Simulation summary

[r2SCAN meta-GGA] C3GeSi3Sn [R3m, no. 160], (11-20) surface, 5.0-Å-thick slab: electronic density of states near the Fermi level (within about 0.2 eV) = 0.273 states/eV per atom
[PBE+D3(BJ)] SnSSe [P21/m], sheet, 1 layer: cleavage energy = 0.33 J/m²
[HSE06@PBE] wurtzite AlAs [P63mc, no. 186], (10-10) surface, 14.0-Å-thick slab: calculated lowest direct bandgap = 2.306 eV [observed: bulk AlAs (F-43m): smallest direct gap = 3.02 eV (at room temperature)]
[MS2] CoBr2, sheet: net magnetization = 1.00 μB/atom